First-principles data

1. Zr3HfCu2 (P4/mmm): PET-OMat-S (machine-learned potential) volume 19.1 Å³/atom
2. Al7PAs5Sb (#160), fixed Ga7PAs5Sb cell: r2SCAN+D3(BJ) computed smallest direct gap 1.252 eV
3. A15 Cr3Si: RPA@r2SCAN formation energy -0.29 eV/atom; vs expt.: formation enthalpy -30 kcal/mol, or -0.325 eV/atom (298 K)
4. Mo2IrNi (#139): DFT-r2SCAN resistivity times mean free path, ρλ (in the basal plane) 7.428 10⁻¹⁶ Ω m², resistivity times mean free path, ρλ (along c) 16.16 10⁻¹⁶ Ω m²
5. Heusler ScPd2In: DFT-r2SCAN lowest optical phonon at the zone centre (negative if imaginary) 93.20 cm⁻¹
6. delta-Pd2Al3 (#164): PET-OMAD-S (machine-learned potential) (remark: without LO-TO splitting) highest zone-center phonon frequency 337 cm-1
7. ScPd5Sb (#123), fixed ScPd5As cell: DFT-PBEsol phonon-limited resistivity at 300 K 14.8 μΩ cm
8. GeBi2Te4 (#166), +1.5% [1-100] uniaxial strain: r2SCAN+rVV10 lattice constant a 4.379 Å, lattice constant c 41.72 Å, density 7.264 g/cm³, mean distance to the nearest neighbour 3.029 Å, shortest distance from Te to its first shell of neighbours 3.001 Å, longest distance from Te to its first shell of neighbours 3.267 Å; vs expt.: unstrained GeBi2Te4 (R-3m): a = 4.328, c = 41.358 Å (powder XRD); unstrained GeBi2Te4 (trigonal, R-3m): density 7.512 g/cm³ (calculated from X-ray cell)
9. MoIr (#123): DFT-PBEsol phonon-limited resistivity at 300 K 6.9 μΩ cm
10. ordered AlTe0.25Se0.75At (#1): HISS (remark: doubtful: it includes the strain energy of another functional's geometry) energy of mixing from AlSeAt and AlTeAt in the C2/m structure 4.007 meV/atom
11. Mg2NBr (#166): DFT-r2SCAN mean electron effective mass 0.22 m_e
12. ordered Cd0.5Mg0.5S (#31), -2.4% [001] uniaxial strain: DFT-PBEsol static dielectric constant 8.0
13. La2RhGa (#123): PET-OMat-S (machine-learned potential) lowest optical phonon at the zone centre (negative if imaginary) 48.50 cm⁻¹
14. cubic CdS (#216), +1.6% [111] uniaxial strain: DD-r2SCANH computed smallest direct gap 2.562 eV; vs expt.: unstrained CdS (cubic, F-43m): band gap 2.41 eV
15. B8P5Sb3 (Pm): PET-OMAD-S (machine-learned potential) bulk modulus 137 GPa
16. GaAl4As4Bi (I-4m2): mBEEF volume 24.5 Å³/atom
17. TaNb5S6 (#162), (0001) plane strained biaxially by +3%: HISS volume 15.7 Å³/atom
18. CaPdTe (#109): DFT-PBEsol shear modulus (Hill average) 17.69 GPa, Young's modulus (Hill average) 48.81 GPa, elastic constant C11 89.55 GPa, elastic constant C12 42.42 GPa, elastic constant C13 55.90 GPa, elastic constant C33 141.7 GPa
19. Ba2CaMoO6 (#12): DFT-r2SCAN volume 14.8 Å³/atom; vs expt.: Ba2CaMoO6 (Fm-3m): volume 14.71 Å³/atom (diffraction)
20. Ag3Au5 (#38): DFT-r2SCAN formation energy -0.06 eV/atom
21. C49-TiSi2, (100) plane strained biaxially by +1%: SevenNet-0 (machine-learned potential) volume 14.5 Å³/atom; vs expt.: unstrained TiSi2 (Fddd): volume 14.14 Å³/atom (diffraction)
22. wurtzite MgSe (P63mc): DFT-PBEsol volume 26.1 Å³/atom
23. Zr4AlGe (I422): DFT-PBEsol elastic constant C33 214.2 GPa, elastic constant C44 93.87 GPa, Poisson's ratio (Hill average) 0.250, longitudinal speed of sound in a polycrystal 5.706 km/s, transverse speed of sound in a polycrystal 3.294 km/s, elastic Debye temperature 402.2 K
24. In2GaP2Sb (P1): DFT-r2SCAN computed band gap 0.30 eV